First-principles data

crystal & symmetry & case & method & result & lab value \\
\hline
ferroelectric LiNbO3 & R3c & -0.5% uniaxial strain along [11-20] & GGA-PBE & cell length c 14.03 Å; mass per unit volume 4.517 g/cc; ⟨d$_{NN}$⟩ 1.921 Å; shortest Li nearest-neighbour distance 2.071 Å; longest center-to-vertex distance in the Li coordination polyhedron 2.273 Å; average transverse strain 0.123 % & unstrained LiNbO3 (hexagonal, R3c): a = 5.147, c = 13.862 Å; unstrained LiNbO3 (point group 3m, R3c): density 4.7 g/cm³ (single crystal) \\
WMoN2 & R3 & -1.2% biaxial strain in the (11-20) plane & GGA-PBEsol & cell length c 16.86 Å; mass per unit volume 13.15 g/cc; ⟨d$_{NN}$⟩ 2.147 Å; shortest W nearest-neighbour distance 2.140 Å; longest center-to-vertex distance in the W coordination polyhedron 2.153 Å; relative change in the (11$\bar{2}$0) interplanar spacing 1.010 % & - \\
Mo$_{3}$Si$_{5}$C$_{8}$ & P3m1 & ε$_{biax}$ = +1% in the (10$\bar{1}$0) plane & r²SCAN & cell length c 21.95 Å; mass per unit volume 4.752 g/cc; ⟨d$_{NN}$⟩ 1.919 Å; shortest C nearest-neighbour distance 1.870 Å; longest center-to-vertex distance in the C coordination polyhedron 2.148 Å; relative change in the (10$\bar{1}$0) interplanar spacing -0.803 % & - \\
InGa$_{2}$P$_{3}$ (indium gallium phosphide) & I$\bar{4}$m2 & ε_[100] = -1.2%, uniaxial & r²SCAN & cell length c 16.99 Å; mass per unit volume 4.397 g/cc; ⟨d$_{NN}$⟩ 2.395 Å; shortest P nearest-neighbour distance 2.366 Å; longest center-to-vertex distance in the P coordination polyhedron 2.522 Å; average transverse strain 0.279 % & - \\
ordered AlP$_{0.5}$Sb$_{0.5}$ & P$\bar{4}$m2 & ε_[100] = +1.2%, uniaxial & GGA-PBE & cell length c 5.839 Å; mass per unit volume 3.393 g/cc; ⟨d$_{NN}$⟩ 2.497 Å; shortest Al nearest-neighbour distance 2.446 Å; longest center-to-vertex distance in the Al coordination polyhedron 2.642 Å; average transverse strain -0.295 % & - \\
8H-carborundum & P6$_{3}$mc & ε$_{biax}$ = +1.5% in the (10$\bar{1}$0) plane & GGA-PBEsol & cell length c 20.45 Å; mass per unit volume 3.137 g/cc; ⟨d$_{NN}$⟩ 1.892 Å; shortest Si nearest-neighbour distance 1.891 Å; longest center-to-vertex distance in the Si coordination polyhedron 1.918 Å; relative change in the (10$\bar{1}$0) interplanar spacing -0.501 % & unstrained SiC (6H, P63mc): density 3.21 g/cm³; unstrained SiC (8H1 (ccch stacking), P63mc): a = 3.079, c = 20.147 Å \\
LiInO2 & I41/amd & +2.4% biaxial strain in the (100) plane & GGA-PBEsol & cell length c 9.491 Å; mass per unit volume 5.693 g/cc; ⟨d$_{NN}$⟩ 2.145 Å; shortest O nearest-neighbour distance 2.142 Å; longest center-to-vertex distance in the O coordination polyhedron 2.736 Å; relative change in the (100) interplanar spacing -1.972 % & unstrained LiInO2 (I41/amd): a = 4.312, c = 9.342 Å (single crystal, diffraction) \\
ordered Ge$_{0.25}$Si$_{0.75}$ & P$\bar{4}$m2 & ε$_{biax}$ = -1.5% in the (100) plane & GGA-PBE & cell length c 5.454 Å; mass per unit volume 3.131 g/cc; ⟨d$_{NN}$⟩ 2.368 Å; shortest Ge nearest-neighbour distance 2.394 Å; longest center-to-vertex distance in the Ge coordination polyhedron 2.410 Å; relative change in the (100) interplanar spacing 0.759 % & - \\